Q: What does r²SCANh give for S substituting for Se in AgCuIn2Se4 (space group I-42m) (1 in 16)?
A: The calculated widest gap near the Fermi level is 0.609 eV and the calculated gap between filled and empty levels is 0.609 eV.
Experimentally, AgCuIn2Se4 (alloy, I-42d) has a band gap of 1.14 eV (film, optical absorption).

Q: What does HSE give for Cr substituting for Ag in delafossite AgAlO2 (space group R-3m) (7.69% Cr)?
A: The calculated widest gap near the Fermi level is 1.253 eV, the calculated gap between filled and empty levels is 1.253 eV, the net spin moment of the cell is 5 μB and the largest spin moment on one atom is 4.002 μB.
In the lab, undoped AgAlO2 (R-3m) shows an optical gap of 3.6 eV (powder, diffuse reflectance).

Q: What does HSE give for Zn7S5SeTe (space group R3m)?
A: The calculated widest gap near the Fermi level is 1.202 eV and the calculated gap between filled and empty levels is 1.202 eV.

Task: estimate the HSE result for delafossite YCuO2 (space group R-3m).
Answer: calculated widest gap near the Fermi level 3.931 eV and calculated gap between filled and empty levels 3.931 eV
As measured, YCuO2 (phase not stated) has an optical gap of 3.5 eV.

Task: estimate the HSE12 result for Zn2HfO4 (space group Pbam).
Answer: calculated widest gap near the Fermi level 4.981 eV and calculated gap between filled and empty levels 4.981 eV

Q: What does r²SCAN+D3(BJ) give for ZnSnGe2O7 (space group C2)?
A: The calculated widest gap near the Fermi level is 2.970 eV and the calculated gap between filled and empty levels is 2.970 eV.

Q: What does HSE give for a neutral As-on-Ga antisite (next to 2 As and 2 Sb) in Ga2Al2AsSb3 (space group Pmm2) (32-atom cell)?
A: The calculated widest gap near the Fermi level is 0.692 eV and the calculated gap between filled and empty levels is 0.692 eV.

Task: estimate the TPSS result for a Pb(In) center (site 3 of 5) in In5Ga2P7 (space group P1) (1 in 10).
Answer: calculated widest gap near the Fermi level 0.450 eV and calculated gap between filled and empty levels 0.000 eV

Q: What does HISS give for a Va(O)⁰ center (site 4 of 12) in CdGa5Al5O16 (space group Cm) (27-atom cell)?
A: The calculated widest gap near the Fermi level is 3.033 eV and the calculated gap between filled and empty levels is 3.033 eV.

Task: estimate the MS1 result for Sb substituting for Se (3-fold site) in Cs2BaCd2Se4 (space group C2/m) (1 in 12).
Answer: calculated widest gap near the Fermi level 1.457 eV and calculated gap between filled and empty levels 0.356 eV

Task: estimate the HSE result for SnSi6Ge7 (space group Cm).
Answer: calculated widest gap near the Fermi level 0.838 eV and calculated gap between filled and empty levels 0.838 eV

Task: estimate the DSH result for a Va(Te)⁰ center (site 1 of 4) in W2MoSe2Te4 (space group P3m1) (36-atom cell).
Answer: calculated widest gap near the Fermi level 0.695 eV and calculated gap between filled and empty levels 0.695 eV

Task: estimate the DD-r²SCANH result for La2LuScO6 (space group P-6m2).
Answer: calculated widest gap near the Fermi level 5.921 eV and calculated gap between filled and empty levels 5.921 eV

Q: What does HSE give for a Ru(Ta) center (6-fold site) in LiSrHTa2O7 (space group Ama2) (25% Ru) (remark: doubtful)?
A: The calculated widest gap near the Fermi level is 1.088 eV.

Task: estimate the DD-r²SCANH result for Y8Zn4Ge4AsN15 (space group Cm).
Answer: calculated widest gap near the Fermi level 2.282 eV and calculated gap between filled and empty levels 2.282 eV

Task: estimate the LDA result for a neutral vanadium-on-Li antisite defect (next to 4 Li, 4 N and 2 V) in alpha-Li7VN4 (48-atom cell).
Answer: calculated widest gap near the Fermi level 1.469 eV and calculated gap between filled and empty levels 0.420 eV

Q: What does TASK give for a Pt(S)⁰ center (next to 3 Mn) in Mn3PtS8 (space group R-3m) (24-atom cell)?
A: The calculated widest gap near the Fermi level is 0.246 eV and the calculated gap between filled and empty levels is 0.246 eV.

Task: estimate the HSE result for a P(In)⁰ center (site 1 of 2) in InGaAlP3 (space group P1) (24-atom cell).
Answer: calculated widest gap near the Fermi level 1.068 eV and calculated gap between filled and empty levels 1.068 eV

Task: estimate the mTASK result for a W(Ta) center in KLi3Ta4O12 (space group Im-3) (1 in 8).
Answer: calculated widest gap near the Fermi level 3.621 eV and calculated gap between filled and empty levels 0.000 eV

Task: estimate the HSE result for Ag2SnSe3 (space group Cm).
Answer: calculated widest gap near the Fermi level 0.775 eV and calculated gap between filled and empty levels 0.775 eV
Experiment gives Ag2SnSe3 (phase not stated) a band gap of 0.81 eV (293 K, photoelectric gap, photoconductivity).

Task: estimate the HISS result for CaWO4 (space group I4_1/a).
Answer: calculated widest gap near the Fermi level 6.616 eV and calculated gap between filled and empty levels 6.616 eV

Q: What does GAM give for a Br(S) center (next to 4 Mg) in Mg3Cd3S2Se4 (space group P3m1) (1 in 8)?
A: The calculated widest gap near the Fermi level is 1.145 eV and the calculated gap between filled and empty levels is 0.000 eV.

Q: What does r²SCAN+D3(BJ) give for a Sn(Al) center in InGaAl2N4 (space group I-42m) (1 in 8)?
A: The calculated widest gap near the Fermi level is 1.943 eV and the calculated gap between filled and empty levels is 0.000 eV.

Q: What does DD-PBE0 give for Ag2TlBiCl6 (space group R3)?
A: The calculated widest gap near the Fermi level is 4.723 eV and the calculated gap between filled and empty levels is 4.723 eV.